| Formula | Symmetry | System | Theory | Remark | Magnetization M [μB per atom] | experiment |
|---|---|---|---|---|---|---|
| ordered Ba0.5Sr0.5Fe2Se3 | No. 38 | AFM, alternating (001) planes | DFT (PBE) | - | 0.00 | - |
| CdCl4Ni | No. 12 | - | LDA+U | - | 0.33 | - |
| Heusler FeCo2Ge | Fm-3m | - | DFT (PBEsol) | - | 1.34 | net moment 1.44 μB/atom |
| FeNi | No. 187 | - | DFT (PBEsol) | - | 1.58 | Fe0.5Ni0.5 (alloy, Fm-3m): saturation moment per atom 1.65 μB (magnetisation) |
| Al8LaMn4 | No. 139 | -2.25% (001) biaxial strain, out-of-plane dimension fixed | DFT (PBEsol) | - | 0.61 | - |
| GeMnO3 ilmenite | - | +2.4% (0001) biaxial strain, out-of-plane dimension fixed | DFT (PBE) | - | 0.00 | - |
| AlO3V | No. 148 | (0001) plane strained biaxially by -4.5% | hybrid DFT (HSE06) | - | 0.40 | - |
| BiLa2O6Ru | No. 146 | at p = 10 GPa | DFT (PBE) | - | 0.10 | - |
| CuOTeV | No. 129 | (001) plane strained biaxially by +1% | DFT (PBEsol) | - | 0.53 | - |
| CrFeHgZn | No. 99 | at p = 4 GPa | DFT (PBE) | not the ground state | 1.41 | - |
| Co9Fe | No. 38 | [010] axis strained uniaxially by -1% | DFT (PBE) | - | 1.70 | - |
| CoMnOsSi | No. 216 | - | DFT (r2SCAN) | - | 1.00 | - |
| Co3Ir | No. 36 | (001) plane strained biaxially by -0.8% | DFT (PBE) | - | 1.30 | - |
| NbO4V | No. 4 | [100] axis strained uniaxially by +2% | DFT (PBEsol) | - | 0.33 | - |
| CrTiSiN | R3m | +2% biaxial strain in the (0001) plane, other dimensions held | DFT (PBEsol) | - | 0.23 | - |
| Co7Cu | No. 12 | [001] axis strained uniaxially by +0.5% | DFT (PBEsol) | - | 1.42 | - |
| CoCu | P-6m2 | -0.8% biaxial strain in the (10-10) plane | WC | - | 0.79 | - |
| O4TiV | No. 11 | - | PBE+U | - | 0.17 | - |
| MnSe | No. 194 | - | HSEsol | - | 0.00 | - |
| Nb2O8TiV | No. 8 | - | DFT (PBE) | - | 0.18 | - |
| Co9PdPt2 | No. 123 | - | DFT (LDA) | - | 1.32 | - |
| AlCoNiRh | No. 119 | - | PW91 | - | 0.51 | - |
| CoNi6Pt | No. 166 | - | DFT (PBEsol) | - | 0.69 | - |
| Co3CsF10 | No. 28 | - | DFT (r2SCAN) | - | 0.00 | - |